Computed values

Compound; Space group; System; Method; Remark; Result; observed
delta′-niobium mononitride; -; (10-10)-oriented surface, thickness t = 7.7 Å; PBE; -; workfunction 3.59 eV; NbN (phase not stated): work function 3.92 eV
Zn3S2Se; P3m1; (11-20) surface, 5.8 Å film; PBEsol; -; "average nearest-neighbor distance 2.290 Å; film thickness t from the outermost nuclear positions 4.355 Å; separation of the closest pair of atoms 2.248 Å"; -
tetragonal tin ditelluride; I4₁/amd; -; PBEsol; -; near-Fermi-level density of states (DOS, window half-width ≈ 0.4 eV) 0.631 states/eV per atom; -
hexagonal ordered TiSi₀.₅Ge₀.₅; P-6m2; (010)-oriented surface, thickness t = 7.0 Å; optB88-vdW; -; workfunction 3.26 eV; -
rhombohedral Bi2 S1 Se2; R-3m; -; HSE06@PBE; -; calculated E_g 0.50 eV; -
TiNbO4; I-4m2; (100) surface, 3.9 Å film; PBE; -; workfunction 3.96 eV; -
cotunnite-type calcium hydride; Pnma; (010)-oriented surface, thickness t = 5.3 Å; PBEsol; -; calculated E_g 3.14 eV; -
tetragonal Li5ScN2Te; P4/mmm; Hg-on-Sc substitution, 1 in 4; optB88-vdW; doubtful; near-Fermi-level density of states (DOS, window half-width ≈ 0.4 eV) 0.154 states/eV per atom; -
orthorhombic cobalt ditelluride; Pnnm; Cd_Co defect, site fraction 1/8; PBEsol; -; "unit-cell parameter a 5.331 Å; length of lattice vector b 6.313 Å; c-axis lattice parameter 3.928 Å; doped-site bond distance d_avg, averaged over the 6 nearest neighbours 2.830 Å; change in average atomic volume 5.094 %"; -
zinc-blende aluminium phosphide; F-43m; (110)-oriented surface, thickness t = 17.5 Å; HSE06@PBE; -; calculated E_g 1.89 eV; bulk AlP (F-43m): band gap 2.45 eV (300 K, indirect absorption edge)
CuAu-type NiPt; -; -; PBE; -; "near-Fermi-level density of states (DOS, window half-width ≈ 0.4 eV) 1.444 states/eV per atom; spin polarization near the Fermi level -42.98 %; maximum local spin moment 0.764 μ_B"; Ni0.5Pt0.5 (alloy, Fm-3m): ordered moment 0.28 μB (for Ni, magnetic diffuse neutron scattering)
rhombohedral scandium aluminate; R3c; (11-20)-oriented surface, thickness t = 5.1 Å; PBE; -; "average nearest-neighbor distance 1.875 Å; film thickness t from the outermost nuclear positions 4.261 Å; separation of the closest pair of atoms 1.785 Å"; -